* Sr2HgP2 (I4/mmm, no. 139): SOGGA (remark: without LO-TO splitting) highest phonon wavenumber at q = 0 (without LO–TO splitting) 351 cm⁻¹
* CuCNS (P63mc, no. 186): DFT-r2SCAN volume 17.0 Å3/atom [experimental value: CuCNS (Pbca): volume = 16.53 Å³/atom (diffraction)]
* Hg2Zn4S3Se3 (P3m1): DFT (LDA) volume 22.0 Å3/atom
* Na2CdGeSeS3 (Cm, no. 8): DFT-HSE06 (remark: doubtful: it includes the strain energy of another functional's geometry) energy relative to the composition-weighted average of Na2CdGeSe4 and Na2CdGeS4 in their I-42m forms 3.076 meV per atom
* Si5C3Ge2 (I-4m2), +1.6% biaxial strain in the (001) plane, other dimensions held: HISS (remark: doubtful) E_strain 8.359 meV per atom
* Pb3SnS4 (C2/m, no. 12): DFT-r2SCAN (remark: without LO-TO splitting) highest phonon wavenumber at q = 0 (without LO–TO splitting) 234 cm⁻¹
* Ge3S2Se4 (P-3m1, no. 164): rVV10 volume 22.6 Å3/atom
* Ni2SnO4 (Fd-3m, no. 227), on the lattice of Ni2GeO4: DFT-r2SCAN lowest zone-center optical phonon frequency (negative if imaginary) 132.4 cm⁻¹
* LiLu2RuO6 (P21/c), -1.6% uniaxial strain along [010]: HISS theoretical bandgap 3.22 eV
* FeCuZn6 (P4/mmm, no. 123): DFT-HSE06 (remark: not the ground state) bulk modulus B0 94 GPa
* AgCaSbO4 (I-4, no. 82): DFT-r2SCAN (remark: doubtful: two programs disagree under PBEsol) c lattice constant 8.149 Å
* Sc4PdNi2Cu (R-3m): r2SCAN+SOC volume 16.5 Å3/atom
* ZrAgGa (P63/mmc, no. 194): PET-OMat-S (machine-learned potential) ω_max(Γ) of the simulation cell 216.8 cm⁻¹
* Hf5Ta3V4 (I4mm, no. 107): HSEsol electronic density of states near the Fermi level (within about 0.4 eV) 0.890 states/eV per atom, energy relative to the composition-weighted average of Ta2V and Hf2V in their P4/nmm forms 63.33 meV per atom
* Ag2In2Se3Te (C2, no. 5): PET-OMAD-S+D3(BJ) (machine-learned potential) (remark: without LO-TO splitting) highest phonon wavenumber at q = 0 (without LO–TO splitting) 212 cm⁻¹
* CaZrV2O8 (I-4m2, no. 119): DFT-HSE06 theoretical bandgap 3.99 eV
* Ga4Te3Se (P3m1): HSE06+D3 theoretical lowest direct bandgap 1.098 eV
* VMoC2 (R3m, no. 160): DFT-PBEsol volume 9.5 Å3/atom
* Ru2Co2PtNi (P4/mmm, no. 123): DFT-r2SCAN electronic density of states near the Fermi level (within about 0.2 eV) 0.972 states/eV per atom, spin polarization near the Fermi level 4.61 %, largest single-site spin moment (m_max) 2.172 μB
* Zr3Pd4Bi3As (I222): GW (G0W0 from r2SCAN) theoretical bandgap 0.62 eV
* Zr2SnPtSe8 (P3m1): DFT (LDA) (remark: doubtful: the gap is so narrow that the bands may be crossed or inverted) theoretical bandgap 0.02 eV
* Mo2Si3C5 (R3m), -1.5% uniaxial strain along [0001]: r2SCAN+D3(BJ)+SOC electronic density of states near the Fermi level (within about 0.2 eV) 0.302 states/eV per atom
* Ca2MgBiAs (Cmc21, no. 36): DFT (LDA) volume 26.3 Å3/atom
* CaVB4 (P6/mmm, no. 191): optB88-vdW heat of formation -0.51 eV/atom
* TaNbAu (P4/nmm, no. 129): r2SCAN+SOC volume 17.7 Å3/atom
* MoSi2-type AlAu2: DFT-r2SCAN (remark: without LO-TO splitting) highest phonon wavenumber at q = 0 (without LO–TO splitting) 193 cm⁻¹
* Ga2O3 (Ia-3), at 4.5 GPa: DFT-HSE06 theoretical bandgap 4.51 eV [experimental value: Ga2O3 (beta, monoclinic, C2/m) at ambient pressure: band gap = 4.6 eV (powder, 300 K, diffuse reflectance)]
* β-AuSe (C2/m), +1% uniaxial strain along [001]: r2SCAN+D3(BJ)-ATM+SOC E_strain 0.193 meV per atom, stress along the uniaxial loading direction (positive for tension) 0.256 GPa
* ZrMoS4 (Pm, no. 6): HSE06+D3(BJ) volume 18.5 Å3/atom
* SrCu2O2 (I41/amd, no. 141), +1% uniaxial strain along [001]: B1WC theoretical lowest direct bandgap 3.065 eV [experimental value: unstrained SrCu2O2 (I41/amd): band gap = 3.3 eV (298 K)]
* NaAg3TiSe4 (P-43m, no. 215): DFT-HSE06 theoretical lowest direct bandgap 2.615 eV
* CoMn (Pm-3m, no. 221): MS-B86bl heat of formation -0.16 eV/atom